Computed values

elpasolite K<sub>2</sub>NaCrF<sub>6</sub> by r²SCAN+U => calculated band-gap energy 4.2 eV
BaNbVO<sub>6</sub> (Pc) by r2SCAN => D<sub>calc</sub> 5.21 g/cc, E<sub>hull</sub> (compound itself excluded from the hull) 33 meV atom⁻¹, cohesive energy 6.31 eV atom⁻¹
Nb<sub>2</sub>SiI<sub>2</sub> (P-3m1) by the learned potential PET-MAD, at its own relaxed structure and not DFT's => V<sub>0</sub> (MLIP-relaxed structure) 25.50 Å³/atom, MLFF-predicted E<sub>form</sub> after MLFF relaxation -0.442 eV atom⁻¹, ML-potential decomposition energy (negative if stable, all structures relaxed with the same potential) 230 meV atom⁻¹
LiBeP (P4/nmm), temperature: 300 by Boltzmann equation in r²SCAN => Tr(κ<sub>L</sub>)/3 at room temperature from DFT (r2SCAN) and the Boltzmann transport equation 9.10 W m⁻¹ K⁻¹
LiCu<sub>2</sub>O<sub>3</sub> (Pmmn) by r2SCAN => volume 10 Å³/atom
RbNaNb<sub>2</sub>O<sub>6</sub> (R3m) by HSE06 => calculated band-gap energy 3.8 eV
Rb<sub>2</sub>GaCrI<sub>6</sub> (P-1) by r2SCAN => D<sub>calc</sub> 4.42 g/cc, E<sub>hull</sub> (compound itself excluded from the hull) 75 meV atom⁻¹, cohesive energy 2.54 eV atom⁻¹
Na<sub>2</sub>NbO<sub>2</sub>N (Cmc2<sub>1</sub>) by r²SCAN+rVV10 => volume 14 Å³/atom
KNaAl<sub>2</sub>O<sub>4</sub> (I-4) by r2SCAN (remark: without LO-TO splitting) => highest Γ-point phonon frequency 833 1/cm
ScICl<sub>4</sub> (C2/c) by r²SCAN+rVV10 => volume 30 Å³/atom
chalcopyrite BeCN<sub>2</sub> by HSE06 => net spin moment 0.0 μB per atom
ErOBr (R-3m), temperature: 300, mass of: Br, mass: 35.5 by Boltzmann equation in r²SCAN+rVV10, with Br's mass set to 35.5 => coherence fraction κ<sub>C</sub>/(κ<sub>P</sub> + κ<sub>C</sub>) at room temperature from r2SCAN BTE calculations with one element's mass modified 0.0 %, relative weight of four-phonon processes in the scattering of heat-conducting phonons at room temperature after changing the mass of one atomic species (r2SCAN Boltzmann transport) 4 %, phonon mean free path at 50% cumulative lattice thermal conductivity at room temperature (BTE, r2SCAN, one element's mass changed) 48.9 nm
LaAgBi<sub>2</sub> (P4/nmm) by isotropic Eliashberg theory in PBEsol => superconducting transition temperature from isotropic Eliashberg theory 0.0 K
SrOsSi3 (I4mm) by r2SCAN => volume 18 Å³/atom
Th3P4-type La<sub>3</sub>Se<sub>4</sub> by r²SCAN+rVV10 => net spin moment 0.0 μB per atom
LiYCu<sub>2</sub>Sb<sub>2</sub> (P-3m1) by r2SCAN => calculated band-gap energy 0.0 eV
Na<sub>2</sub>BH<sub>4</sub> (P3m1) by r2SCAN => volume 15 Å³/atom
Zr<sub>8</sub>Nb<sub>2</sub>Sb<sub>7</sub> (P-31m) by PBEsol => net transport spin polarization along the majority-spin direction 0.0 %
Na<sub>5</sub>CuO<sub>2</sub>Te (P4/mmm) by r2SCAN => clamped-ion dielectric permittivity ε(∞) 3.60, lowest optical phonon frequency 96 1/cm, highest zone-centre vibrational frequency including the LO shift 701 1/cm, ν(Na) for oscillation in unison with its own images 181 1/cm
Cs2BiBr6 (Fm-3m) by r²SCAN+rVV10 => net spin moment 0.0 μB per atom
Cs<sub>2</sub>LiVS<sub>4</sub> (Fddd) by r2SCAN => volume 31 Å³/atom [experimental value: volume 29.98 Å³/atom (diffraction)]
Lu<sub>7</sub>Y<sub>2</sub>Pd<sub>5</sub>Cu<sub>2</sub> (P4mm) by r2SCAN (remark: the magnetic order is undecided) => net spin moment 0.0 μB per atom
Pr<sub>2</sub>BiN (P4/nmm) by r²SCAN+rVV10 => volume 27 Å³/atom
Pb<sub>2</sub>(BO<sub>3</sub>)F (Cm) by r2SCAN => volume 17 Å³/atom [experimental value: Pb2(BO3)F (P63/m): volume 15.75 Å³/atom (296 K, diffraction)]